- CuPt-ordered InGaP$_{2}$ in R3m: PBE0@PBE calculated E$_{g}$^dir 1.849 eV; vs experiment: band gap = 1.85 eV (CuPt-ordered, 298 K, ordered alloy, smallest gap observed)
- Li3Bi in P63/mmc, (0001) surface, 12.7 Å film: PBEsol calculated E$_{g}$^dir 0.942 eV
- InAlSb$_{2}$(11$\bar{2}$0) surface in P3m1, 4.5 Å thin film: HSE06@PBE calculated E$_{g}$^dir 1.987 eV
- hexagonal zinc(II) sulfide(11$\bar{2}$0) surface, 7.6 Å thin film: HSE06 calculated E$_{g}$^dir 3.985 eV; vs experiment: bulk ZnS (2H, P63mc): band gap = 3.91 eV (2 K, gap at Gamma)
- HfZrSe4 in I-4m2, (100) surface, 5.3 Å film: HSE06 calculated E$_{g}$^dir 1.703 eV
- Cd$_{4}$ZnTe$_{5}$(100) surface in Imm2, 9.2 Å thin film: PBE calculated E$_{g}$^dir 1.436 eV; vs experiment: bulk Cd4ZnTe5 (alloy, F-43m): band gap = 1.57 eV (300 K, optical transmission cut-on)
- α-quartz GeO2 in P3221, (0001) surface, 5.7 Å film: PBE0@PBE calculated E$_{g}$^dir 4.779 eV; vs experiment: bulk GeO2 (hexagonal, quartz type, P3121): band gap = 6.6 eV
- WMo$_{3}$S$_{8}$ in Cm: HSE06 calculated E$_{g}$^dir 2.065 eV
- diindium pentatelluride in Cmc2$_{1}$, two-dimensional (2D) nanosheet, 1L: PBEsol calculated E$_{g}$^dir 1.279 eV
- Zn2SeTe in P3m1, (11-20) surface, 6.2 Å film: HSEsol calculated E$_{g}$^dir 3.033 eV; vs experiment: bulk ZnSe0.5Te0.5 (alloy, F-43m): band gap = 2.12 eV
- InGaAlAs3, (11-20) film, about 8 Å thick (on the ordered crystal's own axes), with N for the outermost As: HSE06@PBE calculated E$_{g}$^dir 1.551 eV
- HfO2 in Pca21, (100) surface, 5.2 Å film: HSE06@PBE calculated E$_{g}$^dir 5.851 eV; vs experiment: bulk HfO2 (phase not stated): smallest direct gap = 5.9 eV
- InAlPAs in R3m: LAK calculated E$_{g}$^dir 1.528 eV
- W$_{2}$S$_{3}$Te in Pmn2$_{1}$: HSE06@PBE calculated E$_{g}$^dir 1.620 eV
- HgZn3S4 in Cm: PBEsol+D3(BJ) calculated E$_{g}$^dir 1.119 eV
- K$_{2}$ClBr(110) surface in P4/mmm, 13.1 Å thin film: HSE06@PBE calculated E$_{g}$^dir 5.732 eV